First-principles data

## AgInS2 (R-3m), on the lattice of AgBiS2
DFT-PBEsol results
calculated VBM–CBM gap: 0.00 eV
experimental value: unstrained AgInS2 (phase not stated): band gap = 1.9 eV (300 K, thermal gap)

## trigonal Al₃PAsSb (P3m1, trigonal), at a pressure of 8 GPa
DFT (r2SCAN) results
hole effective mass (harmonic mean over directions): 0.271 m_e

## trigonal GaAlSb₂ (P3m1, trigonal)
DFT-PBE results
volume per atom: 30.3 A^3/atom

## orthorhombic Ni₆AuCu₂Sn₃ (Immm, orthorhombic), (100) biaxial strain, ε = -1%
DFT-PBEsol results
lattice parameter along the a axis: 4.064 Å
lattice parameter b: 6.509 Å
c-axis lattice parameter: 11.96 Å
ρ_calc: 10.83 g/cm³
mean nearest-neighbour (NN) spacing: 2.529 Å
shortest Cu–neighbor distance in the first coordination shell: 2.527 Å

## trigonal W₂SeTe₃ (P3m1, trigonal)
rev-vdW-DF2 results
Hill-averaged shear modulus G_H: 30.79 GPa
Young's modulus (Voigt–Reuss–Hill average): 74.26 GPa
C11: 143.4 GPa
C12: 30.14 GPa
C13: 11.66 GPa

## Mg4SeTe3 (P3m1)
DFT-PBE results
hole effective mass (harmonic mean over directions): 0.520 m_e

## monoclinic Nb₂CrSe₄ (C2/m, monoclinic), uniaxial strain ε = +2% along [100]
DFT-PBE results
remark: doubtful
average DOS within approximately ±0.2 eV of the Fermi level: 0.847 states/eV per atom

## rhombohedral K₂TaNbO₆ (R3m, rhombohedral), (112̄0) biaxial strain, ε = -1.5%
DFT (LDA) results
E(ε) − E(0): 7.775 meV/atom
average in-plane normal stress (+ tensile, − compressive): -6.885 GPa

## rhombohedral Au₅Sn (R32, rhombohedral), uniaxial strain ε = +2% along [112̄0]
RPBE results
average DOS within approximately ±0.2 eV of the Fermi level: 0.284 states/eV per atom

## orthorhombic In₂O₃ (Pnma, orthorhombic)
DFT-PBE results
remark: doubtful: it includes the strain energy of another functional's geometry
relative energy vs. the Ia3̄ polymorph: 234.8 meV/atom

## tetragonal KLaTi₂O₆ (P4/mmm, tetragonal), (001) biaxial strain, ε = -2.4%
PET-OMat-S (machine-learned potential) results
volume per atom: 11.9 A^3/atom

## trigonal TiO₂ (P3₂21, trigonal)
Buckingham (force field) results
volume per atom: 21.4 A^3/atom
experimental value: TiO2 (P42/mnm): volume = 10.38 Å³/atom (diffraction)

## rhombohedral In₂NAs (R3m, rhombohedral), uniaxial strain ε = -2% along [0001]
DFT (r2SCAN) results
lattice parameter along the a axis: 3.922 Å
c-axis lattice parameter: 38.40 Å
ρ_calc: 6.204 g/cm³
mean nearest-neighbour (NN) spacing: 2.315 Å
shortest In–neighbor distance in the first coordination shell: 2.150 Å
longest In–neighbour distance in the first coordination sphere: 2.569 Å

## tetragonal RbLaAu₄O₈ (I4̄, tetragonal), under biaxial strain of -3.6% in the (001) plane, other dimensions fixed
DFT-PBEsol results
calculated VBM–CBM gap: 1.49 eV

## hexagonal WMo₃Se₈ (P6̄m2, hexagonal), uniaxial strain ε = -1% along [11̄00]
DFT (LDA) results
calculated VBM–CBM gap: 0.71 eV

## orthorhombic HfTiN (Cmmm, orthorhombic), under biaxial strain of -3% in the (010) plane, other dimensions fixed
PET-OMat-S (machine-learned potential) results
E(ε) − E(0): 39.26 meV/atom
average in-plane normal stress (+ tensile, − compressive): -16.10 GPa

## tetragonal LaBiGa₂O₆ (P4/mmm, tetragonal)
SevenNet-l3i5 (machine-learned potential) results
ΔE_f: -1.97 eV/atom

## rhombohedral Li₂SnMoO₆ (R3̄, rhombohedral), under biaxial strain of -4.5% in the (0001) plane, other dimensions fixed
DFT (LDA) results
E(ε) − E(0): 48.51 meV/atom
average in-plane normal stress (+ tensile, − compressive): -17.77 GPa

## Cu₂SO₄, two-dimensional (2D) nanosheet
BLYP results
average in-plane Young's modulus of the sheet: 27.78 N/m

## WN (P63/mmc), -4.5% biaxial strain in the (0001) plane
DFT-PBEsol results
lattice parameter along the a axis: 2.704 Å
c-axis lattice parameter: 11.81 Å
ρ_calc: 17.57 g/cm³
mean nearest-neighbour (NN) spacing: 2.132 Å
shortest W–neighbor distance in the first coordination shell: 2.116 Å
longest W–neighbour distance in the first coordination sphere: 2.182 Å
experimental value: unstrained WN (hexagonal, P-6m2): density = 15940 kg/m³

## hexagonal CdS, uniaxial strain ε = +3% along [112̄0]
Stillinger-Weber (force field) results
E(ε) − E(0): 6.975 meV/atom
axial stress under uniaxial loading (tensile positive): 2.966 GPa

## calcite-type ScBO₃, applied [0001]–[11̄00] shear of +2.4%
DFT-PBEsol results
mean nearest-neighbour (NN) spacing: 1.528 Å
shortest O–neighbor distance in the first coordination shell: 1.384 Å
longest O–neighbour distance in the first coordination sphere: 1.384 Å

## MgTiO3 (P4mm)
WC results
calculated minimum direct band gap: 3.132 eV
experimental value: MgTiO3 (geikielite, R-3): band gap = 3.7 eV

## rhombohedral Cd₅S₂SeTe₂ (R3m, rhombohedral), uniaxial strain ε = -0.75% along [0001]
DFT-PBEsol results
lowest zone-center optical phonon frequency (negative if imaginary): 20.27 cm-1